DFT results

MgCdZnO$_{3}$ (P2$_{1}$/m, No. 11) by r2SCAN => formation enthalpy -1.9 eV/atom
V$_{4}$N (Cmmm, No. 65) by PET-OMat-S (machine-learned potential) => lowest ω$_{opt}$(Γ) (< 0 if imaginary) 106.0 cm^-1
Ge$_{2}$TeSe$_{4}$S$_{2}$ (C2, No. 5), -3% uniaxial strain parallel to [010] by LDA => lowest ω$_{opt}$(Γ) (< 0 if imaginary) 59.36 cm^-1
Ta$_{2}$WC$_{2}$Si (I4mm, No. 107) by MS0 => cell volume per atom 13 Å^3/atom
BaTeSeS (Pmm2, No. 25) by mBEEF (remark: doubtful: the cell and its end members may not have kept one structure) => mixing enthalpy with respect to P4mm BaTeSe$_{2}$ and P4mm BaTeS$_{2}$ 11.77 meV atom⁻¹
Li2GaAlSe2S2 (C2), on the lattice of Li2InAlSe2S2 by HSE06 => lowest ω$_{opt}$(Γ) (< 0 if imaginary) 102.2 cm^-1
Zr$_{2}$TiHfN$_{4}$ (P3m1, No. 156) by PBEsol => lowest ω$_{opt}$(Γ) (< 0 if imaginary) 102.7 cm^-1, 300 K lattice-scattering resistivity in the basal plane 29.61 μΩ-cm, ρ$_{ph}$(300 K) along c 10.16 μΩ-cm, total EPC strength λ 0.352, electron mean free path (EMFP) at room temperature 8.844 nm
BaSrCd$_{4}$N$_{4}$ (C2/m, No. 12) by rev-vdW-DF2 => cell volume per atom 18 Å^3/atom
Cu (Fm-3m) by LDA => cell volume per atom 11 Å^3/atom [lab value: volume 11.81 Å³/atom (diffraction)]
tetragonal scheelite LuNbO$_{4}$ by HSE06 (remark: doubtful: it includes the strain energy of another functional's geometry) => formation enthalpy -3.3 eV/atom
Cs2LiIrCl6 (P-3m1) by PBEsol => elastic stiffness c33 29.23 GPa, elastic stiffness c44 3.29 GPa, Poisson's ratio from the Hill-averaged bulk and shear moduli 0.281, v$_{L}$ (polycrystal) 2.278 km s⁻¹, transverse elastic wave velocity in the polycrystal 1.258 km s⁻¹, θ$_{D}$ from the mean sound velocity 139.9 K
SrCaAu$_{2}$Ga$_{2}$ (P$\bar{3}$m1, No. 164) by HSE06 => electronic DOS in a window of about ±0.2 eV centered on the Fermi energy 0.462 states/eV per atom